Simulation summary

Measurements on unstrained TiC (NaCl type, Fm-3m) find a resistivity of 52 μΩ cm (298 K). According to PBEsol, TiC (space group Fm-3m) (on the lattice of ZrC) has a phonon-limited resistivity at 300 K of 88.7 μΩ cm.

At the PBEsol level, Zr2Ni (space group I4/mcm) (-1.2% uniaxial strain along [100]) shows a phonon-limited resistivity at 300 K of 64.2 μΩ cm.

According to r2SCAN, SrGa4 (space group I4/mmm) has a phonon-limited resistivity at 300 K of 19.1 μΩ cm.

Experimentally, unstrained Hf (hcp, P63/mmc) has a resistivity of 35.5 μΩ cm. At the PBEsol level, hcp Hf (space group P63/mmc) (+1% biaxial strain in the (0001) plane) shows a phonon-limited resistivity at 300 K of 30.1 μΩ cm.

At the PBEsol level, TaWC (space group P3m1) shows a phonon-limited resistivity at 300 K of 10.7 μΩ cm.

According to PBEsol, TaNbMo (space group I4mm) (on the lattice of TaWMo) has a phonon-limited resistivity at 300 K of 8.2 μΩ cm.

At the PBEsol level, tetragonal WTiGe$_{2}$Si$_{2}$ (space group P4mm) shows a phonon-limited resistivity at 300 K of 18.2 μΩ cm.

Experimentally, unstrained Y (P63/mmc) has a resistivity of 60.2 μΩ cm. At the r2SCAN level, hexagonal close-packed yttrium (+1.5% biaxial strain in the (0001) plane, other dimensions held) shows a phonon-limited resistivity at 300 K of 56.4 μΩ cm.

At the PBEsol level, trigonal niobium silicide (Nb$_{2}$Si) (space group P$\bar{3}$m1) shows a phonon-limited resistivity at 300 K of 16.9 μΩ cm.

At the PBEsol level, Ni$_{3}$In$_{2}$S$_{2}$ shandite shows a phonon-limited resistivity at 300 K of 32.3 μΩ cm.

Experiment gives unstrained ScAuGe (P63mc) a resistivity of 60 μΩ cm (polycrystal, 300 K). At the PBEsol level, ScAuGe (space group P63mc) (+1% biaxial strain in the (0001) plane) (remark: doubtful) shows a phonon-limited resistivity at 300 K of 60.3 μΩ cm.

At the PBEsol level, tetragonal titanium tantalum silicide (TiTaSi$_{2}$) (space group P4/mmm) shows a phonon-limited resistivity at 300 K of 45.6 μΩ cm.

When unstrained Ir (Fm-3m) is measured, the resistivity is 5.3 μΩ cm (293 K). At the PBEsol level, face-centered cubic iridium (+3.6% shear strain between [001] and [110]) shows a phonon-limited resistivity at 300 K of 4.5 μΩ cm.

According to PBEsol, tetragonal MoH$_{2}$ (molybdenum dihydride) (space group I4/mmm) (on the lattice of TiH2) has a phonon-limited resistivity at 300 K of 22.8 μΩ cm.

As measured, unstrained Mg (hcp, P63/mmc) has a resistivity of 4.46 μΩ cm (273 to 293 K). At the PBEsol level, hcp Mg (space group P63/mmc) (+4.5% biaxial strain in the (10-10) plane) shows a phonon-limited resistivity at 300 K of 4.2 μΩ cm.

Experimentally, unstrained Ta2C (P-3m1) has a resistivity of 49 μΩ cm (293 K). At the PBEsol level, α-Ta2C (space group P-3m1) (+2% uniaxial strain along [0001]) shows a phonon-limited resistivity at 300 K of 15.6 μΩ cm.